Simulation summary

Ta2V3W (R-3m), +1% biaxial strain in the (11-20) plane
functional: PBEsol
volume per atom: 15.4 Å³ per atom

Sr2Ca2Sb2S (I4/mmm), +6.75% shear strain between [001] and [110]
functional: MS-PBEl
me*: 0.29 m_0

HfCoGe (Pnma), -1.2% biaxial strain in the (001) plane
functional: r2SCAN
volume per atom: 14.7 Å³ per atom

Al₂SbBi (R-3m, no. 166)
functional: r2SCAN
bulk modulus B0: 59 GPa

ReO3-type scandium fluoride, -2% uniaxial strain along [110]
functional: PBEsol
min. optical phonon freq. at Γ (imag. as negative): 112.1 cm^-1
average electronic part of the relative permittivity: 2.256
directionally averaged long-wavelength refractive index: 1.502
experiment: unstrained ScF3 (Pm-3m): refractive index 1.401 (at 589 nm)

Y3MnFeSb3O14 (R-3m)
functional: PET-OMat-S (machine-learned potential)
volume per atom: 12.7 Å³ per atom

mercurous azide (P2₁/c, no. 14)
functional: HSE06+D3
remark: doubtful: two programs disagree under rev-vdW-DF2
unit cell dimension b: 12.53 Å
minimum first-shell distance around Hg: 2.170 Å
d_max from Hg to its first coordination shell: 2.170 Å
experiment: b = 12.591 Å (diffraction, on the paper's own axes)

MnFe₅PtCo (Amm2, no. 38)
functional: PBEsol+DMFT
largest screened d-shell local moment in the paramagnetic phase: 3.175 μ_B
maximum short-time (τ = 0) d-shell moment: 3.428 μ_B

orpiment (arsenic trisulfide), +1% biaxial strain in the (010) plane
functional: HSE06+D3(BJ)
theoretical minimum direct band gap: 3.042 eV
experiment: unstrained As2S3 (phase not stated): smallest direct gap 2.9 eV (single crystal, 10 K, strong direct-transition edge, optical absorption)

Ba₂MnNbO₆ (Fm-3m, no. 225), spins ferromagnetic
functional: r²SCAN+rVV10
remark: doubtful: it includes the strain energy of another functional's geometry
ΔEf: -3.06 eV atom⁻¹

1T-zirconium ditelluride, -1.6% uniaxial strain along [1-100]
functional: r²SCAN+D3(BJ)
mean lateral strain ε_lat: 0.325 %

Ag₂MgSnS₄ (I-42m, no. 121)
functional: PET-OMat-S (machine-learned potential)
G_VRH: 16.26 GPa
VRH Young's modulus: 44.10 GPa
elastic modulus C11: 62.70 GPa
elastic modulus C12: 46.48 GPa
elastic modulus C13: 44.15 GPa
elastic modulus C33: 66.16 GPa